Formula	Symmetry	Case	Method	Remark	net spin moment [μ_B/atom]	observed
L10 FePt	-	-	HSE06	-	1.86	net moment = 1.7 μB/atom
RuCo2Ga	#225	same cell size and shape as FeCo2Ga	r²SCAN+SOC	-	1.16	-
Ti5Co	#123	-	r²SCAN+rVV10	-	0.06	-
Pb2FeO2F2	I4/mmm	-	r²SCAN-L	-	0.52	-
fct CoPt	-	-	TM	-	1.13	net moment = 1.2 μB/atom
Nb3CrC4	Pm-3m	-2% biaxial strain in the (001) plane	HSE06	-	0.30	-
ScMnCo4	#216	-	LDA+U	-	1.18	-
Cu2NiO2	#164	-	PBEsol+U+SOC	-	0.32	-
MgFe2O3	#12	4.5 GPa	PBEsol	not the ground state	0.00	-
CsVS2	C2/c	-3% uniaxial strain along [010]	MS-PBEl	-	0.00	-
LuCoF6	#148	-	r2SCAN	-	0.50	-
TiIrCoAl	#216	same cell size and shape as HfIrCoAl	r2SCAN	-	0.25	-
V3GaO8	#8	-	r²SCAN+D3(BJ)	-	0.17	-
Ba2SrRuSe6	R-3	-	HSE06	-	0.40	-
WRuCoPt	#47	same cell size and shape as WRuCoNi	HSE06	-	0.41	-
CdCrF6	R-3	-	vdW-DF-cx	-	0.25	-